Calculated properties

Q: What does GGA-PBEsol give for W₃MoO₁₂ (Cm, no. 8) (+2.4% uniaxial strain along [100])?
A: The theoretical minimum direct band gap is 1.372 eV.

Task: estimate the PBEsol+D3 result for bütschliite K₂CaC₂O₆ (+4.5% uniaxial strain along [1-100]).
Answer: theoretical minimum direct band gap 4.195 eV

As measured, SiO2 (P42/mnm) has an optical gap of 8.75 eV (single crystal, 290 K, optical absorption threshold).
Task: estimate the HSE06@PBE result for low cristobalite (SiO₂).
Answer: theoretical minimum direct band gap 7.441 eV

Task: estimate the HSE06@PBE result for LaLuTa₂O₈ (C2, no. 5) (-2.4% biaxial strain in the (100) plane).
Answer: theoretical minimum direct band gap 5.923 eV

Measurements on ZrO2 (monoclinic, P21/c) find a smallest direct gap of 5.3 eV (electron energy loss spectroscopy).
Task: estimate the r²SCAN result for ferroelectric orthorhombic ZrO₂.
Answer: theoretical minimum direct band gap 4.520 eV

Q: What does r2SCAN+D3(BJ) give for CaMg₂Bi₂ (P3̄m1, no. 164) (+3% uniaxial strain along [0001])?
A: The theoretical minimum direct band gap is 1.100 eV.

Experiment gives unstrained GeO2 (hexagonal, quartz type, P3121) a band gap of 6.6 eV.
Task: estimate the WC result for hexagonal GeO₂ (+0.75% uniaxial strain along [1-100]).
Answer: theoretical minimum direct band gap 3.010 eV

Task: estimate the GW (G0W0 from PBEsol) result for Rb2PtC2 (P-3m1).
Answer: theoretical minimum direct band gap 1.569 eV

In the lab, unstrained MgF2 (P42/mnm) shows an optical gap of 11.8 eV (single crystal).
Q: What does HSE give for rutile MgF₂ (P4₂/mnm, no. 136) (on the lattice of CoF2)?
A: The theoretical minimum direct band gap is 9.078 eV.

In the lab, unstrained PbFCl (P4/nmm) shows a band gap of 5.2 eV (single crystal, reflection spectroscopy).
Q: What does GGA-PBEsol give for PbFCl (P63/mmc) (-1% uniaxial strain along [0001])?
A: The theoretical minimum direct band gap is 3.264 eV.

Experiment gives MgZnO2 (alloy, P63mc) a band gap of 4.5 eV (film).
Task: estimate the revPBE result for MgZnO₂ (C2/m, no. 12).
Answer: theoretical minimum direct band gap 2.430 eV

Q: What does GFN1-xTB (tight binding) give for GeSi7 (Pm) (+2.4% uniaxial strain along [001], other dimensions held)?
A: The theoretical minimum direct band gap is 0.460 eV.

Q: What does HSEsol give for Na₃Cu₅O₄ (Cm, no. 8)?
A: The theoretical minimum direct band gap is 2.245 eV.

In experiments on BN (hexagonal (layered), P63/mmc), the smallest direct gap is 6.42 eV (film, 300 K, photocurrent excitation spectroscopy).
Q: What does PBE0 give for h-BN (P63/mmc) (at 6 GPa)?
A: The theoretical minimum direct band gap is 5.042 eV.

Experiment gives BP (F-43m) a smallest direct gap of 4.25 eV (film, photo- and electroreflectance).
Q: What does GW (G0W0 from LDA) give for wurtzite BP (P63mc)?
A: The theoretical minimum direct band gap is 3.623 eV.

Task: estimate the AM05 result for ScAlBN₃ (P3m1, no. 156).
Answer: theoretical minimum direct band gap 2.680 eV

As measured, unstrained KF (Fm-3m) has a band gap of 10.8 eV.
Q: What does PBEsol+D3(BJ) give for rock-salt KF (+1.6% biaxial strain in the (001) plane)?
A: The theoretical minimum direct band gap is 6.222 eV.

Q: What does GGA-PBEsol give for Ga₃PAs₂ (P6₃mc, no. 186) (-0.8% biaxial strain in the (10-10) plane)?
A: The theoretical minimum direct band gap is 0.654 eV.

Measurements on MgO (Fm-3m) find a band gap of 7.8 eV (direct).
Task: estimate the WC result for h-MgO (P6₃/mmc, no. 194).
Answer: theoretical minimum direct band gap 3.170 eV

Q: What does GGA-PBE give for cubic RuTe₂ (remark: doubtful: the gap is so narrow that the bands may be crossed or inverted)?
A: The theoretical minimum direct band gap is 0.338 eV.

Task: estimate the HSE06@PBE result for a 2D slab of CdI₂ (-2% biaxial strain in its plane).
Answer: theoretical minimum direct band gap 3.544 eV

Experimentally, unstrained Sr2GaNbO6 (I4/m) has a band gap of 3.8 eV (powder, diffuse reflectance).
Task: estimate the PW91 result for Sr₂GaNbO₆ (P4/mmm, no. 123) (+3.6% shear strain between [100] and [001]).
Answer: theoretical minimum direct band gap 1.324 eV

In experiments on LiNbO3 (R3c), the smallest direct gap is 3.9 eV (single crystal, 298 K, direct transition).
Q: What does HSE06@PBE give for trigonal LiNbO₃?
A: The theoretical minimum direct band gap is 5.516 eV.

Q: What does GGA-PBEsol give for SrBi₂O₆ (P3̄1m, no. 162)?
A: The theoretical minimum direct band gap is 1.659 eV.

Task: estimate the PBE0@PBE result for InB₃N₂P₂ (Imm2, no. 44).
Answer: theoretical minimum direct band gap 1.832 eV

As measured, HfO2 (monoclinic, P21/c) has a smallest direct gap of 5.61 eV (powder, 300 K, diffuse reflectance).
Task: estimate the revTPSS result for HfO2 (Pca21).
Answer: theoretical minimum direct band gap 4.640 eV

Q: What does r²SCAN give for SbAsTa₂O₈ (P1, no. 1)?
A: The theoretical minimum direct band gap is 2.982 eV.

Q: What does GLLB-SC give for InAlPSb (Pmm2, no. 25) (+1.5% biaxial strain in the (010) plane, other dimensions held)?
A: The theoretical minimum direct band gap is 0.798 eV.

As measured, GaAlO3 (alloy, R-3c) has a band gap of 6.45 eV (film, XPS energy-loss onset).
Task: estimate the HSE06@PBE result for monoclinic GaAlO₃ (C2/m, no. 12) (+5.4% shear strain between [001] and [010]).
Answer: theoretical minimum direct band gap 5.139 eV

Task: estimate the PBE0@PBE result for a 2D slab of As₂Te₃.
Answer: theoretical minimum direct band gap 1.770 eV

When Sr2MgMoO6 (I4/m) is measured, the band gap is 2.7 eV (powder, diffuse reflectance).
Q: What does HSEsol give for Sr2MgMoO6 (Fm-3m)?
A: The theoretical minimum direct band gap is 3.356 eV.

Q: What does GGA-PBE give for SnSi7C8 (R3m) (+1% biaxial strain in the (0001) plane)?
A: The theoretical minimum direct band gap is 2.334 eV.